DFT results

formula & symmetry & case & lab value & theory & remark & result \\
\hline
3R-CuAlO₂ & - & - & hole mass = 0.9 m_e (delafossite 3R, single crystal, in the basal plane, 300 K, ARPES) & GGA-PBE & doubtful & hole mass (harmonic mean over directions) 2.331 m_e \\
HfTiSi2 & P21/m & - & - & GGA-PBEsol & - & formation energy -0.86 eV per atom \\
Hg4SeTe3 & P3m1 & - & - & Stillinger-Weber (force field) & without LO-TO splitting & highest zone-center phonon 202 cm⁻¹ \\
MgCu2SiO4 & P-3m1 & at 6 GPa & - & GGA-PBE & doubtful & density of states within about 0.2 eV of the Fermi level 0.296 states/eV per atom \\
Se & C2/m & - & Se (grey, P3121): density = 4810 kg/m³, or 4.81 g/cm³ & PBE+D3(BJ) & - & density 5.974 g/cm³; mean distance to the nearest neighbour 2.666 Å; lattice constant a 6.728 Å; lattice constant b 3.792 Å; lattice constant c 5.164 Å; β of the conventional cell 91.23 ° \\
Cd1 O4 Sn3 & Pmm2 & at 4.5 GPa & - & r2SCAN+D3(BJ) & - & volume 15.5 Å³ per atom \\
S1 Se1 Zn2 & P4̄m2 & +2.4% strain along [001], no Poisson relaxation & - & GGA-PBE & - & mean distance to the nearest neighbour 2.420 Å; shortest distance from Se to its first shell of neighbours 2.483 Å; longest distance from Se to its first shell of neighbours 2.483 Å \\
Ag2 Ge1 S4 Zn1 & I4̄ & (001)-plane biaxial strain: +0.75% & unstrained Ag2 Ge1 S4 Zn1 (tetragonal): density = 4.6799 g/cm³ (calculated from X-ray lattice parameters) & DFT-LDA & - & lattice constant a 5.602 Å; lattice constant c 10.31 Å; density 4.949 g/cm³; mean distance to the nearest neighbour 2.302 Å; shortest distance from Ag to its first shell of neighbours 2.457 Å; longest distance from Ag to its first shell of neighbours 2.484 Å \\
N1 Ta2 & P3̄m1 & under uniaxial strain of -2.4% in the [0001] direction & - & SevenNet-l3i5 (machine-learned potential) & - & volume 13.5 Å³ per atom \\
Hf1 O8 Ti2 Zr1 & Amm2 & - & - & GGA-PBEsol & - & formation energy -3.25 eV per atom \\
spinel Y2CdS4 & Fd-3m & +3% biaxial strain in the (001) plane, other dimensions held & - & DFT-LDA & - & hole mass (harmonic mean over directions) 0.509 m_e; energy relative to the unstrained cell 20.03 meV/atom; mean in-plane stress, positive in tension 4.223 GPa \\
Fe2InP & P21 & - & - & GGA-PBEsol & - & magnetic moment 0.55 μB per atom \\